crystal	symmetry	system	theory	cell volume per atom [Å³/atom]	observed
Ca7 Na1 O16 V8	No. 12	-	HSE06 hybrid DFT	11	-
Co3 O8 Zn2	No. 186	-	r²SCAN+U	10	-
Ga2 N1 Ti3	No. 213	-	DFT (PBEsol)	13	-
Ba1 La2 O5 Zn1	No. 140	-	r2SCAN meta-GGA	15	volume = 15.38 Å³/atom (diffraction)
Br1 Dy1 Fe1	No. 166	-	r2SCAN meta-GGA	24	-
Cu2 In1 O4	No. 88	-	r²SCAN+U	10	-
DyCu4Al	P-6m2	-	r2SCAN meta-GGA	15	-
Ge1 N1 V3	No. 38	NM calculation	r2SCAN meta-GGA	12	-
Ga16 S31 Sr8	No. 1	-	r2SCAN meta-GGA	24	-
Chevrel-phase TlMo₆S₈	-	-	r2SCAN meta-GGA	20	-
Se36 Sn1 W17	No. 187	-	r²SCAN+rVV10	21	-
Ra1 Se3 Ta1	No. 194	-	r²SCAN+rVV10	27	-
Ga1 Na3 P4 Sr3	No. 186	-	r2SCAN meta-GGA	26	volume = 25.49 Å³/atom (diffraction)
SiS	Cmcm	-	HSE06 hybrid DFT	25	-
Ca8 Ge1 Mn15 Sb16	No. 8	-	r²SCAN+rVV10	26	-
Ag1 C1 F3 O3 Se1	No. 148	-	r²SCAN+rVV10	15	-